DFT results

We ran SevenNet-l3i5 (machine-learned potential) on TiNb2Mo9 (Immm) and found that its cell volume per atom is 16.2 Å³ per atom.
When RuCu3Al5 (I-4m2) (+2.4% uniaxial strain along [100]) is calculated with r2SCAN meta-GGA, the cell volume per atom is 15.6 Å³ per atom.
When Co4FeZr (F-43m, cubic) is calculated with r2SCAN meta-GGA, the cell volume per atom is 12.7 Å³ per atom.
When Co5Ti (F-43m, cubic) is calculated with MACE-MPA-0 (machine-learned potential), the cell volume per atom is 12.0 Å³ per atom.
When C3Ge12Si (R3m, rhombohedral) is calculated with DFT (PBEsol), the cell volume per atom is 18.3 Å³ per atom.
When TaCo2Si2 (I4/mmm, tetragonal) is calculated with DFT (PBEsol), the cell volume per atom is 12.4 Å³ per atom.
We ran PET-MAD-S 1.6 (machine-learned potential) on Sn2Ge11Si (R3m, rhombohedral) and found that its cell volume per atom is 24.4 Å³ per atom.
When NbBiBa2O6 (C2/m, monoclinic) is calculated with DFT-LDA, the cell volume per atom is 15.1 Å³ per atom.
We ran TM on TaCo4Al3 (I4/mmm) and found that its cell volume per atom is 12.1 Å³ per atom.
We ran MACE-MPA-0 (machine-learned potential) on AlGaSrSe4 (P4/nbm, tetragonal) and found that its cell volume per atom is 27.8 Å³ per atom.
We ran HSE06+D3 on C6H8P2O4S (P21/m, monoclinic) and found that its cell volume per atom is 13.1 Å³ per atom.
When Ni3CuSn3 (Cm) is calculated with MACE-MPA-0 (machine-learned potential), the cell volume per atom is 16.8 Å³ per atom.
We ran TPSS on In2AuSc3 (P4/mmm, tetragonal) and found that its cell volume per atom is 21.2 Å³ per atom.
We ran DFT (PBEsol) on Ag6CaGe2 (P4/mmm, tetragonal) and found that its cell volume per atom is 18.5 Å³ per atom.
When Sc2GeSe (Pmmn, orthorhombic) is calculated with r2SCAN meta-GGA, the cell volume per atom is 20.9 Å³ per atom.
We ran SevenNet-0 (machine-learned potential) on Ru7Al (Fm-3m) and found that its cell volume per atom is 13.8 Å³ per atom.
We ran r2SCAN meta-GGA on ZnCuRhY3In3 (P-62c, hexagonal) and found that its cell volume per atom is 21.4 Å³ per atom.
When C2N4O4S3 (C2/c, monoclinic) is calculated with r2SCAN+D3(BJ), the cell volume per atom is 14.9 Å³ per atom. As measured, it has a volume of 15.61 Å³/atom (293 K, diffraction).
We ran r2SCAN meta-GGA on NbPt5Cu2 (I4/mmm) and found that its cell volume per atom is 14.6 Å³ per atom.
We ran AM05 on CaAgBi (P63/mmc) and found that its cell volume per atom is 26.4 Å³ per atom.
We ran SevenNet-0 (machine-learned potential) on beta-FeB (Pnma, orthorhombic) and found that its cell volume per atom is 8.0 Å³ per atom. In experiments on it, the volume is 8.23 Å³/atom (300 K, diffraction).
We ran DFT (PBEsol) on Co5MoWNb (Amm2, orthorhombic) and found that its cell volume per atom is 12.2 Å³ per atom.
We ran r2SCAN meta-GGA on La3GeS2 (C2/m, monoclinic) (atomic ordering with C2/m symmetry) and found that its cell volume per atom is 27.5 Å³ per atom.
When RbLiAg2Te2 (P-3m1) is calculated with HSE06 hybrid DFT, the cell volume per atom is 28.3 Å³ per atom.
We ran DFT (PBEsol) on RuHfGe (Ima2, orthorhombic) and found that its cell volume per atom is 15.9 Å³ per atom.
When Pt2ZrSe3Te3 (P3m1, trigonal) is calculated with r2SCAN+D3(BJ), the cell volume per atom is 24.4 Å³ per atom.
We ran GFN1-xTB (tight binding) on SnPb7Se8 (Fm-3m, cubic) and found that its cell volume per atom is 25.4 Å³ per atom.
We ran DFT (PBEsol) on InBiTeSe (R3m, rhombohedral) and found that its cell volume per atom is 29.7 Å³ per atom.
When Ir3Ti3Ge2Si (P-62m, hexagonal) is calculated with r2SCAN meta-GGA, the cell volume per atom is 14.9 Å³ per atom.
We ran r2SCAN meta-GGA on TiYF6 (Fm-3m, cubic) (-1% (110) biaxial strain) (remark: doubtful: the cells may be in different spin or electronic states, so their differences needn't come from the stated change) and found that its cell volume per atom is 17.6 Å³ per atom.
We ran PET-OMat-S (machine-learned potential) on Cu2Al3 (P-3m1) (-0.8% biaxial strain in the (10-10) plane) and found that its cell volume per atom is 14.8 Å³ per atom.
When ZnCu2SiS2Se2 (Fmm2, orthorhombic) (pressurized to 4 GPa) is calculated with MACE-MPA-0 (machine-learned potential), the cell volume per atom is 19.1 Å³ per atom.